Computed values

| Crystal | Symmetry | Case | Method | Remark | Result | experimental value |
|---|---|---|---|---|---|---|
| Sr3Lu4O9 | R32 | - | HSE06 | - | computed min. direct gap 4.71 eV | - |
| Sc$_{2}$SeS$_{2}$ | Immm | - | HSE06+D3 | - | magnetic moment per atom 0.0 Bohr magnetons per atom | - |
| Y2Si2O7 | P21/m | - | r2SCAN | - | κ$_{lat}$ along the a axis at 300 K from the phonon Boltzmann equation in r2SCAN 7.10 W/mK; κ$_{lat}$,b (300 K, BTE, r2SCAN) 8.05 W/mK; phonon thermal conductivity along the c axis at 300 K from r2SCAN Boltzmann transport calculations 7.21 W/mK; MFP below which phonons contribute 50% of κ$_{lat}$ at 300 K (r²SCAN, BTE) 53.8 nm; directionally averaged lattice thermal conductivity κ$_{l}$ at 300 K for a monoisotopic composition (Peierls–Boltzmann equation, r2SCAN) 7.44 W/mK; four-phonon contribution to the total scattering rate of heat-carrying phonons at 300 K (BTE, r2SCAN) 3.6 % | Y2Si2O7 (C2/m): thermal conductivity 6.5 W/(m K) (polycrystal, 295 K, TDTR on single grains), thermal conductivity 6.3 W/(m K) (polycrystal, 295 K, steady-state thermoreflectance) |
| TmCu3S3 | R-3, no. 148 | - | HSE06 | 4f levels left out | computed bandgap energy 2.5 eV | - |
| pyrochlore Lu$_{2}$V$_{2}$O$_{7}$ | - | - | r2SCANh | - | computed min. direct gap 1.56 eV; crystal density 7.77 g/cm^3; formation energy with respect to competing phases 39 meV/atom | - |
| Nd$_{3}$FeO$_{6}$ | Cmc2$_{1}$ | - | Boltzmann equation in r2SCAN+U | - | wave-like tunneling fraction of the lattice thermal conductivity at 600 K from the Boltzmann transport equation with r2SCAN+U 22.22 %; mean relative phonon linewidth at 600 K (BTE, r2SCAN+U) 4.78 % | - |
| CuV$_{2}$Te$_{4}$ (101) surface | C2/m | - | r2SCAN | - | surface energy per unit area 0.3 J/m² | - |
| calcite-type aluminium orthoborate | - | - | HSE06 | - | computed bandgap energy 8.0 eV | - |
| ordered Mg$_{0.5}$Zn$_{0.5}$SiP$_{2}$ | I$\bar{4}$ | - | r2SCAN+rVV10 | - | rigidity modulus 46 GPa; Young's modulus of elasticity 118 GPa | - |
| ordered In$_{0.2}$Al$_{0.8}$Sb | Imm2 | - | r2SCAN+rVV10 | - | magnetic moment per atom 0.0 Bohr magnetons per atom | - |
| ZnIn$_{2}$GeN$_{4}$ | I$\bar{4}$2m | - | AMSET without the carriers' screening of phonons (r2SCAN's bands fitted to HSE06's, with spin-orbit coupling) | - | μ$_{h}$ (AMSET, 600 K) 13 cm²/Vs; p-type PF_max (AMSET, 600 K) 19.8 μW/(cm K²); Seebeck coefficient calculated with AMSET at 600 K and a hole concentration of 10¹⁹ cm⁻³ 482 μV K⁻¹; figure of merit zT at 600 K and optimal hole doping, using an assumed value of κ$_{l}$ 0.71; hole drift mobility along the second-best axis at T = 600 K from AMSET 12 cm²/Vs; intrinsic hole–polar-phonon scattering rate at 600 K 120.5 per ps | - |
| Y3AlO6 | Cmc21 | - | r2SCANh | - | cell volume per atom 13 A^3/atom | - |
| Bi4GaTe7 | P-3m1 | - | r2SCAN+rVV10 | - | cell volume per atom 33 A^3/atom | - |
| dipotassium sodium aluminum hexafluoride | Fm$\bar{3}$m | temperature: 300 | Boltzmann equation in PET-MAD, on a structure that the potential relaxed and DFT didn't | - | average lattice thermal conductivity at 300 K from the Boltzmann transport equation with a machine-learned potential 1.75 W/mK; κ$_{L}$ along the highest-κ$_{L}$ direction (BTE, MLIP, 300 K) 1.75 W/mK; min. principal κ$_{L}$ (300 K, BTE, MLIP) 1.75 W/mK; ratio of maximum to minimum directional lattice thermal conductivity at 300 K from the Boltzmann transport equation with a machine learning interatomic potential 1.00; MLIP-BTE average κ$_{lat}$ at 300 K with no isotope scattering 1.75 W/mK; MLIP-predicted mean relative line width of the phonon modes at 300 K from the Peierls-Boltzmann equation 7.53 % | - |
| TaNb$_{2}$VTe$_{8}$ | P$\bar{3}$m1 | - | r2SCAN | - | CIELAB chroma 6; L* 66; a* 3; CIELAB b* 5; smallest principal plasma frequency ħω_p 0.53 eV; ω$_{p}$,mid/ω$_{p}$,max (principal values) 0.98 | - |
| Nb$_{3}$B$_{4}$ (017) surface | Immm | - | r2SCAN | - | surface energy per unit area 3.1 J/m² | - |
| Y$_{10}$Sn$_{3}$Sb$_{3}$ | P$\bar{6}$2m | - | r2SCAN | - | crystal density 5.94 g/cm^3; formation energy with respect to competing phases -2 meV/atom; energy of cohesion 4.65 eV atom⁻¹; Fermi-level density of states 0.64 per eV per atom | - |
| BiCu$_{3}$Se$_{4}$ | Cm | temperature: 300 | r2SCAN | without scattering by electrons; metallic, and in good metals electrons carry most of the heat; the lattice part leaves out scattering by electrons, so may be too high | r2SCAN-BTE phonon thermal conductivity at 300 K, maximised over all directions 1.47 W/mK; directionally averaged lattice thermal conductivity κ$_{l}$ at 300 K for a monoisotopic composition (Peierls–Boltzmann equation, r2SCAN) 1.22 W/mK; κ$_{lat}$ along the a axis at 300 K from the phonon Boltzmann equation in r2SCAN 1.45 W/mK; κ$_{lat}$,b (300 K, BTE, r2SCAN) 1.47 W/mK; phonon thermal conductivity along the c axis at 300 K from r2SCAN Boltzmann transport calculations 0.76 W/mK | - |
| Nb$_{2}$Cr$_{2}$C$_{3}$ | Cmcm | - | r2SCAN | - | maximum on-site magnetic moment 1.64 Bohr magnetons; J$_{s}$ 0.00 T; magnitude of the spin polarization at the Fermi level 0.00 %; energy of the lowest non-ferromagnetic order relative to the ferromagnetic state -101 meV per magnetic atom | - |
| TiS2 | P-3m1 | - | DD-RSH-CAM | - | computed bandgap energy 0.8 eV | band gap 0.3 eV (CdI2 type, single crystal) |
| TbNiGa4 | Cmcm | - | anisotropic Eliashberg theory in r2SCAN | - | anisotropic Migdal–Eliashberg critical temperature T$_{c}$ calculated with r²SCAN 0.7 K | - |
| Ta$_{3}$Cu | P4/mmm | - | r2SCAN | - | magnetic moment per atom 0.0 Bohr magnetons per atom | - |
| Ga$_{4}$SnSb$_{2}$Te | I$\bar{4}$2m | - | HSE06 | - | computed bandgap energy 0.7 eV | - |
| Y5As4Te | Immm | - | r2SCAN+rVV10 | - | heat of formation -1.8 eV atom⁻¹ | - |